Within PBEsol+SOC, PbThCs2SeS3 (Pm, monoclinic) (remark: doubtful: it includes the strain energy of another functional's geometry) is found to have a formation energy of -1.34 eV per atom. Within TPSS, Mn8CN (Fm-3m, cubic) (remark: doubtful: it includes the strain energy of another functional's geometry) is found to have a formation energy of 0.17 eV per atom. Within PET-MAD-S 1.6 (machine-learned potential), IrTaV2 (P4_2/mmc, tetragonal) is found to have an elastic constant C44 of 89.18 GPa, a Poisson's ratio (Hill average) of 0.303, a longitudinal speed of sound in a polycrystal of 5.187 km/s, a transverse speed of sound in a polycrystal of 2.760 km/s and an elastic Debye temperature of 373.4 K. Ga2Ni4ZrSc (P-6m2, hexagonal) was studied in PBEsol, where its lowest optical phonon at the zone centre (negative if imaginary) equals 102.1 cm⁻¹, its resistivity from phonons at 300 K (in the basal plane) equals 22.86 μΩ cm, its resistivity from phonons at 300 K (along c) equals 41.85 μΩ cm, its electron-phonon coupling constant λ equals 0.447 and its electrons' mean free path at 300 K equals 4.299 nm. Within r2SCAN, AuCaF5 (P-1, triclinic) (+1% biaxial strain parallel to (001)) is found to have a lowest optical phonon at the zone centre (negative if imaginary) of 72.65 cm⁻¹, a mean electronic relative permittivity of 2.255 and a long-wavelength refractive index (mean over directions) of 1.502. CdIn2GeO6 (R3) was studied in PBEsol, where its shear modulus (Hill average) equals 57.82 GPa, its Young's modulus (Hill average) equals 155.1 GPa, its elastic constant C11 equals 284.3 GPa, its elastic constant C12 equals 154.8 GPa and its elastic constant C13 equals 101.8 GPa. Within r2SCAN, TiZrNb2N4 (P3m1, trigonal) is found to have a density of 7.387 g/cm³, a mean distance to the nearest neighbour of 2.183 Å, a lattice constant a of 3.014 Å, a lattice constant c of 10.89 Å and a mean distance from the Nb site to its 6 nearest neighbours of 2.210 Å. Within r2SCAN, Cu2Mg3Sr (P6/mmm, hexagonal) is found to have a resistivity times mean free path, ρλ (along c) of 8.327 10⁻¹⁶ Ω m². Within HSE12s, Ru2MoNb3 (P4/mmm, tetragonal) is found to have a calculated band gap of 0.00 eV. Within r2SCAN, Sr4Sb2O (I4mm, tetragonal) (uniaxial strain ∥ [001]: +1%) is found to have a static dielectric constant of 19.8. Mo2CSi (P63/mmc) (on the lattice of Ti2CSi) was studied in PBEsol (remark: without LO-TO splitting), where its highest zone-center phonon frequency equals 611 cm⁻¹. Within HSE06, hafnium titanate (HfTiO4) (Pmn2_1, orthorhombic) (remark: doubtful: it includes the strain energy of another functional's geometry) is found to have a formation energy of -3.40 eV per atom. In experiments on HfTiO4 (orthorhombic alpha-PbO2 type, disordered, Pbcn), the formation enthalpy is -2034 kJ/mol (powder, 298 K, oxide-melt solution calorimetry with tabulated oxide enthalpies). Within Stillinger-Weber (force field), ZnCd2Se2Te (P3m1, trigonal) is found to have a volume of 27.9 Å³ per atom. MgZn4Se2Te3 (R3m) (-2% uniaxial strain along [1-100]) was studied in HSE06, where its calculated smallest direct gap equals 1.491 eV, its energy relative to the unstrained cell equals 2.144 meV/atom and its uniaxial stress, positive in tension equals -1.237 GPa. Within SevenNet-l3i5+D3(BJ) (machine-learned potential), Rh2SbAsSe2 (P2_1, monoclinic) is found to have a bulk modulus of 133 GPa. wurtzite zinc telluride (P6_3mc, hexagonal) (uniaxial strain ∥ [11-20]: -0.75%) was studied in r2SCAN, where its energy relative to the unstrained cell equals 0.358 meV/atom and its uniaxial stress, positive in tension equals -0.512 GPa. Al3Ni2Ta (P4/mmm, tetragonal) was studied in vdW-DF, where its formation energy equals -0.50 eV per atom. Within MACE-MPA-0 (machine-learned potential), Au2InZn3 (P-4m2) is found to have a lowest optical phonon at the zone centre (negative if imaginary) of 37.27 cm⁻¹. ScCsTe2 (R-3m, rhombohedral) was studied in PET-MAD-S 1.6 (machine-learned potential) (remark: without LO-TO splitting), where its highest zone-center phonon frequency equals 241 cm⁻¹. Within PET-MAD-S 1.6 (machine-learned potential), PbSi3Ge4 (R3m, rhombohedral) ((0001) biaxial strain, ε_∥ = -2.25%, ε_⊥ = 0) is found to have an energy relative to the unstrained cell of 12.21 meV/atom and a mean in-plane stress, positive in tension of -3.839 GPa. BaCdIn3 (I-4m2) (-1% uniaxial strain along [100]) was studied in PBEsol, where its volume equals 28.2 Å³ per atom. Ru2CuAl3 (Cmmm) was studied in optB88-vdW, where its formation energy equals -0.60 eV per atom. Within LAK, FeNa2Br4 (Cmmm, orthorhombic) is found to have a density of states within about 0.4 eV of the Fermi level of 0.364 states/eV per atom, a spin polarisation near the Fermi level of -100 % and a largest spin moment on one atom of 3.623 μB. Within PET-OMAD-S (machine-learned potential), CuAg3 (P4/mmm, tetragonal) is found to have a volume of 15.3 Å³ per atom. Within r2SCAN, InPd (R-3m, rhombohedral) is found to have a resistivity times mean free path, ρλ (in the basal plane) of 11.64 10⁻¹⁶ Ω m², a resistivity times mean free path, ρλ (along c) of 7.811 10⁻¹⁶ Ω m² and an energy relative to the P213 structure of 146.8 meV/atom. AlMoTi2C2 (P6_3mc, hexagonal) was studied in r2SCAN, where its density of states within about 0.4 eV of the Fermi level equals 0.338 states/eV per atom. CuNi (P-6m2, hexagonal) (with the lattice vectors of PdCu) was studied in SCAN, where its density of states within about 0.2 eV of the Fermi level equals 0.857 states/eV per atom, its mean Fermi velocity equals 4.372 10⁵ m/s, its spin polarisation near the Fermi level equals -60.70 % and its largest spin moment on one atom equals 0.777 μB. TlHF2 (R-3m) was studied in r2SCAN, where its lattice constant a equals 4.281 Å, its lattice constant c equals 14.67 Å, its density equals 5.205 g/cm³, its mean distance to the nearest neighbour equals 1.552 Å, its shortest distance from Tl to its first shell of neighbours equals 2.797 Å and its longest distance from Tl to its first shell of neighbours equals 2.797 Å. Within PET-OMat-S (machine-learned potential), Zn3MgSe4 (R3m, rhombohedral) (with the lattice vectors of CdZn3Se4) (remark: without LO-TO splitting) is found to have a highest zone-center phonon frequency of 296 cm⁻¹. Ta4CN (I-4m2, tetragonal) was studied in PBEsol, where its formation energy equals -0.69 eV per atom. NbTaCs2O6 (R3m, rhombohedral) was studied in PBEsol, where its formation energy equals -2.49 eV per atom. Within HISS, Ru2CaGe2 (I4/mmm, tetragonal) is found to have a volume of 17.8 Å³ per atom.